Compound	Symmetry	System	Theory	Remark	Result	observed
FeCu3S4	I-42m	-	r2SCAN meta-GGA	-	lattice constant a 5.218 Å; lattice constant c 10.35 Å	a = 5.26, c = 10.46 Å (powder X-ray diffraction)
Ni4Cu3Al	I4/mmm	(100) surface, 9.0 Å film	N12	doubtful: it includes the strain energy of another functional's geometry	surface energy 2.03 J/m2	-